Computed values

TaIr (space group P4/mmm) by optB88-vdW -> atomic volume 16.1 Å³ per atom [observed: TaIr (Pmma): volume 15.47 Å³/atom (diffraction)]